DFT (r2SCAN) run on NaBaP (P-62m) finished: average volume per atom = 28.5 Å^3/atom [lab value: volume = 28.37 Å³/atom (diffraction)]
HSE06@PBE run on phenacite-type Ge3N4(0001) surface, 6.2 Å thick film finished: E_vac − E_VBM = 7.07 eV
PET-OMat-S (machine-learned potential) run on MoTiN2 (P3m1, No. 156), neutral Mo vacancy (site 1 of 2), 32-atom cell, chemical potentials of the pure elements finished: formation enthalpy = 2.02 eV
r2SCAN+D3(BJ) run on ordered In0.5Ga0.5As(010) surface (Cm, No. 8), 10.4 Å thick film finished: E_vac − E_VBM = 5.12 eV
optB88-vdW run on ordered Hf0.25Zr0.75O2 (C2/m, No. 12) (remark: doubtful: it includes the strain energy of another functional's geometry) finished: formation enthalpy = -3.76 eV per atom
DFT (LDA) run on Hf5Zr2N7 (Immm), Ta substituting for Hf (site 3 of 3), 20% Ta finished: mean density of states in a window of roughly ±0.4 eV centred on EF = 0.320 states/eV per atom
DFT-PBEsol run on AlScO3(11-20) surface (R3c, No. 161), 5.1 Å thick film finished: E_vac − E_VBM = 6.48 eV
DFT-PBE run on α-cristobalite SiO2, Si-site Ga, 1 in every 8 substituted finished: unit-cell parameter a = 5.183 angstrom, unit-cell edge length c = 7.162 angstrom, average of the 4 shortest interatomic distances from the doping site = 1.833 angstrom, lattice volume change on a per-atom basis = 4.321 %
DFT (LDA) run on Bi2AuAgBa2 (P-6m2, No. 187), Au-site Mg, 1 in every 4 substituted (remark: doubtful) finished: substitution energy E_sub = 0.58 eV
DFT-PBEsol run on MoTaN2 (P-3m1, No. 164) finished: mean density of states in a window of roughly ±0.4 eV centred on EF = 0.375 states/eV per atom
rVV10 run on BN (P-6m2), sheet, 3 layers finished: E_vac − E_VBM = 5.82 eV
DFT-PBE run on rock-salt HfN (Fm-3m), S substituting for N, 1 in 27 finished: unit-cell parameter a = 4.560 angstrom, average of the 6 shortest interatomic distances from the doping site = 2.441 angstrom, lattice volume change on a per-atom basis = 1.744 %